Within r2SCAN+rVV10, As2 Cd2 S5 Sr6 in R-3m is found to have a compression modulus of 54 GPa.
Ba4 Ge2 O1 in P2<sub>1</sub>/m was studied in r2SCAN+rVV10, where its elongation of the equilibrium crystal shape equals 1.17, its equilibrium crystal shape (ECS) flatness equals 1.39, its proportion of the equilibrium particle surface occupied by the dominant facet type equals 19 %, its surface energy weighted by Wulff facet area fractions equals 0.49 J m⁻², its formation energy ΔE<sub>f</sub> for a 5 nm crystallite equals -1.074 eV atom⁻¹ and its Wulff shape sphericity Ψ equals 0.93.
Ge3 Ta4 W1 in I4/mcm was studied in r2SCAN, where its average volume per atom equals 16.1 Å^3/atom.
Within r2SCAN, the (110) Al1 La1 O6 Sr1 Ti1 surface in F-43m is found to have an E<sub>vac</sub> − E<sub>VBM</sub> of 6.45 eV.
Measurements on Ga0.5In0.5As (alloy, F-43m) find a band gap of 0.72 eV (polycrystal, 300 K, direct, n = 5e16 to 2.5e18 cm-3, photoconductivity). As2 Ga1 In1 in Pna2<sub>1</sub> was studied in r2SCAN+rVV10, where its calculated E<sub>g</sub> equals 0.56 eV.
Na2CuSb in Cmcm was studied in HSE06, where its calculated lowest direct bandgap equals 1.26 eV.
trinickel silicide in Pm-3m was studied in r2SCAN, where its net magnetization equals 0.00 Bohr magnetons per atom.
Measurements on SrTa2O6 (Pnma) find a band gap of 4.4 eV (powder, diffuse-reflection absorption spectroscopy). Within HSE06, strontium metatantalate in P4<sub>2</sub>/mnm is found to have a calculated E<sub>g</sub> of 3.93 eV.
the (001) Cu3 Li1 S7 Si2 Zn1 surface in Cc was studied in r2SCAN (remark: may be polar), where its surface energy γ equals 0.55 J m⁻².
CaZn3Al2 in Cmmm was studied in r2SCAN, where its mass per unit volume equals 4.49 g/cm³, its E<sub>coh</sub> per atom equals 2.53 eV atom⁻¹ and its electronic density of states at the Fermi level N(E<sub>F</sub>) equals 0.245 per eV per atom.
A neutral vacancy on the S sublattice (VS) in Al1 S1 Si2 in R-3m (S-rich) was studied in HSE06, where its formation enthalpy equals 4.30 eV.
Within r2SCAN, the (103) Ag1 Au2 Cu1 surface in P4/mmm is found to have a work function of 4.75 eV.
Al4 Ir4 Nb1 Pt2 Sb2 Ta5 in Amm2 was studied in HSE06, where its calculated E<sub>g</sub> equals 0.00 eV.
Within r2SCAN, the (001) surface of ScVGe in P4/nmm is found to have an E<sub>ad</sub> (intact CH<sub>4</sub>, r2SCAN) of -0.14 eV.
Within r2SCAN, Gd1 Na1 O16 Sn12 Sr2 in Pm (remark: with spin-orbit coupling) is found to have a decomposition energy ΔE<sub>d</sub> (compound minus competing phases) of 107 meV/atom.
Bi3 La1 O8 Te1 in Cm was studied in HSE06, where its calculated lowest direct bandgap equals 2.64 eV.
Ac2 Ag1 Li1 O4 in P4/mmm was studied in r2SCAN, where its mass per unit volume equals 8.14 g/cm³ and its E<sub>coh</sub> per atom equals 5.44 eV atom⁻¹.
Within r2SCAN, Cu15 Y2 in R-3m is found to have a compression modulus of 126 GPa.
the (010) yttrium metaborate surface in C2/c was studied in r2SCAN+rVV10 (remark: perhaps lowered by a distortion), where its surface energy γ equals 0.60 J m⁻².
Experiment gives PdSe (P42/m) a band gap of 0.2 eV (thermal gap). PdSe in P42/mbc was studied in HSE06, where its calculated E<sub>g</sub> equals 0.95 eV.
Ge1 Mg7 Na1 O32 V15 in P1 was studied in r2SCAN+U, where its mass per unit volume equals 4.25 g/cm³ and its decomposition energy ΔE<sub>d</sub> (compound minus competing phases) equals 9 meV/atom.
Within r2SCAN, the (001) Fe3 Ga1 Pt2 surface in Immm (slab: large) is found to have a DFT-r2SCAN adsorption energy of atomic oxygen of 0.66 eV.
B1 Ir2 Zn2 in Immm was studied in r2SCAN, where its mass per unit volume equals 13.08 g/cm³, its decomposition energy ΔE<sub>d</sub> (compound minus competing phases) equals 5 meV/atom, its E<sub>coh</sub> per atom equals 5.01 eV atom⁻¹ and its electronic density of states at the Fermi level N(E<sub>F</sub>) equals 0.19 per eV per atom.
Within HSE06, a neutral vacancy on the S sublattice (VS) in Al2 As1 S1 in P-3m1 (S-rich) is found to have a formation enthalpy of 4.51 eV.
Be1 Ga1 N3 Si1 in P2<sub>1</sub> was studied in HSE06, where its calculated lowest direct bandgap equals 5.77 eV, its calculated E<sub>gap</sub> with SO coupling equals 5.77 eV, its mass per unit volume equals 4.46 g/cm³ and its decomposition energy ΔE<sub>d</sub> (compound minus competing phases) equals 31 meV/atom.
Within HSEsol, Cd7 Mg16 Sb2 Te23 in P1 is found to have an average volume per atom of 33.7 Å^3/atom.
Nb2 O10 Sr5 in C2 was studied in r2SCAN, where its compression modulus equals 97 GPa.
Ac3GaN4 in Pnma was studied in HSE06, where its calculated E<sub>g</sub> equals 2.60 eV.
Au4 C3 Ti4 in P4/mmm was studied in r2SCAN, where its average volume per atom equals 13.6 Å^3/atom.
Within r2SCAN, B1 C7 K1 in Pm is found to have an enthalpy of formation of -0.12 eV atom⁻¹.
Within r2SCAN, Li2 Mg3 Mo5 N10 in R3m is found to have a shear modulus of elasticity of 118 GPa and a Young's modulus of elasticity of 300 GPa.
Within r2SCAN, rock-salt HfC in Fm-3m is found to have a calculated E<sub>g</sub> of 0.00 eV.